| Formula | Space group | Case | Theory | Result | experiment |
|---|---|---|---|---|---|
| KLiTe | P4/nmm | at 2 GPa | GGA-PBEsol | relative volume variation -7.501 % | - |
| tetragonal W2Al3 | I4/mmm, tetragonal | - | GGA-PBEsol | average volume per atom 15.2 Å^3/atom | - |
| TaNbGe2 | P-6m2 | - | GGA-PBEsol | formation energy per atom 0.29 eV atom⁻¹ | - |
| Ta3TiC4 | Pm-3m | - | GGA-PBE | formation energy per atom -0.76 eV atom⁻¹ | - |
| trigonal CdMg2N2 | P-3m1, trigonal | - | r²SCAN | computed smallest valence-to-conduction band gap at the same k-point 1.298 eV | - |
| GaN | - | -0.75% (0001) biaxial strain | AM05 | strain-induced change in total energy 1.829 meV/atom; mean in-plane stress σ∥ (positive = tensile) -3.294 GPa | - |
| IrAu | P-6m2 | - | BLYP | DOS near EF (about ±0.2 eV) 1.328 states/eV per atom; avg. Fermi velocity vF 3.315 10⁵ m/s; spin polarisation in the vicinity of the Fermi level -6.89 %; maximum site-projected spin moment 0.306 Bohr magnetons; orientationally averaged unscreened plasma frequency 6.548 eV; in-plane Drude plasma frequency 6.771 eV | - |
| tetragonal ordered Al0.5In0.5 | P4/mmm, tetragonal | - | GGA-PBEsol | DOS near EF (about ±0.4 eV) 0.429 states/eV per atom; highest Γ-point phonon frequency of the simulation cell 209.9 cm-1 | - |
| cubic CdF2 | - | -2% [001] uniaxial strain | GGA-PBEsol | lowest q = 0 optical phonon frequency ν_opt (minus sign if imaginary) 219.9 cm-1; isotropic average of the lattice thermal conductivity tensor at 300 K 4.070 W/m·K; basal-plane (⊥ c) lattice thermal conductivity at T = 300 K 4.035 W/m·K; c-axis lattice thermal conductivity at 300 K 4.139 W/m·K; average κL at 300 K (isotopically pure) 4.080 W/m·K | unstrained CdF2 (Fm-3m): thermal conductivity 4.4 W/(m K) (300 K, steady-state longitudinal heat flow), thermal conductivity 4.3 W/(m K) (300 K) |
| B2 ScRu | Pm-3m | - | rev-vdW-DF2 | DOS near EF (about ±0.2 eV) 0.943 states/eV per atom; avg. Fermi velocity vF 5.184 10⁵ m/s | - |
| tetragonal SnCu2 | I4/mmm, tetragonal | - | r²SCAN | average volume per atom 15.5 Å^3/atom | - |
| zinc-blende CdSe | F-43m, cubic | - | LDA | polycrystalline Poisson's ratio ν (Hill average) 0.370; longitudinal sound speed in the polycrystalline material 3.716 km s⁻¹; polycrystalline shear wave velocity 1.686 km s⁻¹; θD^el 187.8 K | CdSe (P63mc): Poisson's ratio 0.37, longitudinal speed of sound 3.57 km/s (single crystal, low temperature, resonant Brillouin scattering), Debye temperature 180 K; CdSe (hexagonal, class 6mm, P63mc): transverse speed of sound 1540 m/s (piezoelectrically stiffened shear mode v4D) |